Within PBEsol, intermetallic LaIn3 (Pm-3m) (+4.5% uniaxial strain along [110]) is found to have a calculated VBM–CBM gap of 0.00 eV. When unstrained LaIn3 (AuCu3 type, Pm-3m) is measured, the band gap is 0 eV (a metal, no gap).
rock-salt BaTe (Fm-3m) (+0.75% uniaxial strain along [001]) was studied in PBEsol, where its theoretical density equals 5.226 g/cm^3, its mean NN distance equals 3.469 Å, its shortest Ba–neighbor distance in the first coordination shell equals 3.469 Å, its maximum first-shell bond length around barium equals 3.498 Å and its mean ε_trans equals -0.076 %. In experiments on unstrained BaTe (Fm-3m), the density is 5.13 g/cm³ (298 K).
MgO (magnesium oxide) (Fm-3m) was studied in PBEsol, where its bulk elastic modulus equals 161 GPa. Experimentally, it has a bulk modulus of 163 GPa (periclase, adiabatic).
rock-salt BaS (Fm-3m) was studied in r2SCAN, where its me* equals 0.44 m_0.
beta-Li3N (+3% uniaxial strain along [1-100], other dimensions held) was studied in PBE+D4, where its energy difference ΔE with respect to the unstrained lattice equals 2.559 meV per atom and its tension-positive uniaxial stress equals 3.159 GPa.
NbZrRuC (niobium zirconium ruthenium carbide) (P-6m2) was studied in r2SCAN, where its DOS near EF (about ±0.2 eV) equals 0.600 states/eV per atom.
hcp Ti was studied in LDA, where its atomic volume equals 16.1 A^3/atom. Experiment gives it a volume of 17.64 Å³/atom (diffraction).
VZrCSi (P4/mmm) was studied in PBEsol, where its lowest q = 0 optical phonon frequency ν_opt (minus sign if imaginary) equals -209.1 cm⁻¹.
Within PBE, AlB2-type HfB2 (P6/mmm) (at 2.5 GPa) is found to have a DOS near EF (about ±0.2 eV) of 0.099 states/eV per atom, an orientationally averaged unscreened plasma frequency of 4.750 eV, a basal-plane Drude plasma energy ħω_p of 4.819 eV, a c-axis Drude plasma frequency of 4.608 eV, a directionally averaged resistivity–mean free path product of 21.43 10⁻¹⁶ Ω m² and a ρλ figure of merit for basal-plane transport of 20.88 10⁻¹⁶ Ω m².
intermetallic CuRh (P4/mmm) was studied in PET-OMAD-S (machine-learned potential), where its atomic volume equals 12.5 A^3/atom.
GaBAs2 (R3m) (+1.6% biaxial strain in the (0001) plane) was studied in PBE0@PBE, where its calculated VBM–CBM gap equals 1.56 eV.
Within PBEsol, Na2PdH2 (I4/mmm) is found to have a DOS near EF (about ±0.2 eV) of 0.086 states/eV per atom, an orientationally averaged unscreened plasma frequency of 2.507 eV, a basal-plane Drude plasma energy ħω_p of 3.023 eV, a c-axis Drude plasma frequency of 0.755 eV, a directionally averaged resistivity–mean free path product of 51.34 10⁻¹⁶ Ω m² and a ρλ figure of merit for basal-plane transport of 35.30 10⁻¹⁶ Ω m².
rock-salt NbC (Fm-3m) was studied in PBE, where its elastic stiffness constant C44 equals 167.6 GPa, its ν_VRH equals 0.224, its longitudinal sound speed in the polycrystalline material equals 8.620 km/s, its speed of sound (shear waves, polycrystal) equals 5.139 km/s and its θD from elastic constants equals 756.4 K. In the lab, NbC (Fm-3m) shows a C44 of 150 GPa (rock salt, single crystal), a Poisson's ratio of 0.21 (fcc) and a Debye temperature of 790 K (calorimetric, T³ term of the low-temperature heat capacity).
delta-TiN was studied in PBEsol, where its DOS near EF (about ±0.2 eV) equals 0.401 states/eV per atom, its average electron speed at the Fermi level equals 7.356 10⁵ m/s, its orientationally averaged unscreened plasma frequency equals 7.912 eV and its directionally averaged resistivity–mean free path product equals 5.961 10⁻¹⁶ Ω m². When it is measured, the plasma energy is 7 eV.
ZrTiW2N4 (zirconium titanium tungsten nitride) (I-4m2) was studied in SCAN, where its DOS near EF (about ±0.2 eV) equals 0.525 states/eV per atom.
Within LDA, rock-salt LiI (-0.75% biaxial strain in the (001) plane) is found to have an atomic volume of 24.4 A^3/atom. In the lab, unstrained LiI (Fm-3m) shows a volume of 27.00 Å³/atom (diffraction).
Within PBE+D3, zinc-blende AlAs (F-43m) (-0.8% biaxial strain in the (111) plane) is found to have an atomic volume of 22.9 A^3/atom. As measured, unstrained AlAs (F-43m) has a volume of 22.67 Å³/atom (diffraction).
Within PBEsol, ordered Sc0.5In0.5N (P4/mmm) (-2% biaxial strain in the (001) plane) is found to have a lattice parameter a of 3.149 Å, a lattice parameter c of 4.680 Å, a theoretical density of 6.719 g/cm^3, a mean NN distance of 2.227 Å, a shortest N–neighbor distance in the first coordination shell of 2.227 Å and a maximum first-shell bond length around nitrogen of 2.340 Å.
YC2 (yttrium carbide) (P6/mmm) was studied in PBEsol, where its bulk elastic modulus equals 212 GPa.
Zr2HfC3 (zirconium hafnium carbide) (P-3m1) was studied in PBEsol, where its DOS near EF (about ±0.2 eV) equals 0.148 states/eV per atom, its orientationally averaged unscreened plasma frequency equals 3.270 eV, its c-axis Drude plasma frequency equals 3.312 eV, its directionally averaged resistivity–mean free path product equals 30.59 10⁻¹⁶ Ω m², its ρλ figure of merit for basal-plane transport equals 31.07 10⁻¹⁶ Ω m² and its ρ0λ along c equals 29.66 10⁻¹⁶ Ω m².
TiSnC2 (titanium tin carbide) (P-4m2) was studied in PET-MAD-S 1.6 (machine-learned potential), where its formation energy from the elements equals 0.23 eV per atom.
intermetallic RuPtAgAl (F-43m) was studied in PBEsol (remark: without LO-TO splitting), where its top zone-centre optical mode equals 255 cm⁻¹.
dolomite CaMgC2O6 (R-3) (at 12 GPa) was studied in PBEsol, where its lattice parameter a equals 4.731 Å, its lattice parameter c equals 14.82 Å, its theoretical density equals 3.197 g/cm^3, its mean NN distance equals 1.455 Å, its shortest Ca–neighbor distance in the first coordination shell equals 2.280 Å and its maximum first-shell bond length around calcium equals 2.280 Å. In the lab, CaMgC2O6 (dolomite, R-3) at ambient pressure shows a = 4.803 Å (single crystal, X-ray diffraction) and a density of 2.9 g/cm³.
intermetallic TiWTaAl (F-43m) (on the lattice of TiWMoAl) was studied in PBE (remark: without LO-TO splitting), where its top zone-centre optical mode equals 334 cm⁻¹.